IrPdB (Fdd2): calculated and measured properties

### Volume
| source | value | notes |
|---|---|---|
| DFT (PBE) | 12.59 Å³/atom | calculated |
| r2SCAN meta-GGA | 12.39 Å³/atom | calculated |
| experiment | 12.26 Å³/atom | diffraction |